Simulation summary

At the HSE06 level, BiGaTeO6 (P312, trigonal) shows a theoretical least direct gap of 3.83 eV, a theoretical band gap with spin-orbit coupling of 3.02 eV, a density of 7.24 g/cm³ and an energy above competing phases of -34 meV/atom. When it is measured, the band gap is 3.49 eV (298 K, UV-vis diffuse reflectance). At the r²SCAN level, MgBeSn2P4 (I-4) shows a static dielectric constant of 11.5.